RPBE run on potassium red bronze (KMo3O9) finished: atomic volume = 21.8 A^3/atom; vs expt.: volume 13.59 Å³/atom (diffraction)